First-principles data

compound & symmetry & case & lab value & theory & remark & result \\
\hline
Hf1 La2 N2 S2 & P-6m2 & - & - & PBE0@PBE & - & calculated lowest direct bandgap 1.769 eV \\
Cd1 In2 Se2 Te2 & C2 & - & - & PBEsol+D3(BJ) & - & CBM effective mass 0.08 mₑ \\
O4 Si1 Zr1 & Pmc21 & - & - & PBE0 & - & calculated lowest direct bandgap 7.259 eV \\
O6 Sr2 Ti1 Zr1 & P4/mcc & - & - & DFT-PBE & - & enthalpy of formation -3.20 eV/atom \\
Ge1 Pt2 Si1 & Pmn21 & (001)-plane biaxial strain: +1.5% & - & DFT-PBE & - & a 3.710 angstrom; unit cell dimension b 5.891 angstrom; c 5.987 angstrom; calculated density 12.46 g/cm^3; mean nearest-neighbour (NN) spacing 2.485 angstrom; shortest center-to-vertex distance in the Si coordination polyhedron 2.439 angstrom \\
S6 Sn2 Ti1 & P-3m1 & - & - & PBE+D3(BJ) & - & harmonic mean of the directional hole effective masses 0.930 mₑ \\
VB & Fm-3m & -0.75% uniaxial strain along [110] & unstrained VB (Cmcm): volume = 9.16 Å³/atom (295 K, diffraction) & DFT (LDA) & - & atomic volume 9.3 A^3/atom \\
In1 O3 Sc1 & Cm & - & - & DFT-PBEsol & without LO-TO splitting & highest phonon wavenumber at q = 0 (without LO–TO splitting) 647 1/cm \\